Simulation summary

* VLi6Br4Cl4 (space group I4/mmm): DFT-LDA theoretical bandgap 1.05 eV
* AlFe3(110) (space group Fm-3m), 4.0 Å thick layer: DFT (PBEsol) net magnetization 1.63 μB per atom
* Cu2SrSb2(100) (space group P4/nmm), 9.0 Å thick layer: r2SCAN meta-GGA D(E) averaged from about 0.2 eV below to about 0.2 eV above EF 0.392 states/eV per atom
* HfTiO4 (space group I41/a): SevenNet-0 (machine-learned potential) formation energy per atom -3.31 eV atom⁻¹; vs experimental value: HfTiO4 (orthorhombic alpha-PbO2 type, disordered, Pbcn): formation enthalpy -2034 kJ/mol (powder, 298 K, oxide-melt solution calorimetry with tabulated oxide enthalpies)
* ScGa2AlO6 (space group R3): GW (G0W0@PBE) theoretical bandgap 5.28 eV
* Si2GeO6 (space group C2), Va_O^× (site 3 of 3), 54 atoms per supercell: DFT (PBE) average outward breathing displacement of the defect's nearest neighbours -0.318 Å, maximum change in position of a host atom 0.553 Å
* InPN2 (space group P3m1), sheet, 1 layer: PBE+D3(BJ) (remark: doubtful) workfunction 4.81 eV
* CrSiTe3, Si_Cr^× in a sheet, 30 atoms per supercell: DFT (PBE) workfunction 4.48 eV
* AlTaO4 (space group I41md), Si substituting for Al, 1 in 6: DFT (PBE) substitution energy 2.60 eV
* Nb3TiC2N2 (space group P-6m2), Va_C^×, 32 atoms per supercell: DFT (PBE) D(E) averaged from about 0.4 eV below to about 0.4 eV above EF 0.465 states/eV per atom
* hexagonal GaP(10-10), 6.6 Å thick layer: DFT (PBEsol) E_vac − E_CBM 3.90 eV; vs experimental value: GaP (F-43m): electron affinity 4 eV (300 K)
* SnZnO3 (space group C2/m): PBE+D3 theoretical bandgap 1.19 eV; vs experimental value: SnZnO3 (phase not stated): band gap 3.5 eV (1e+20 carriers per cm³)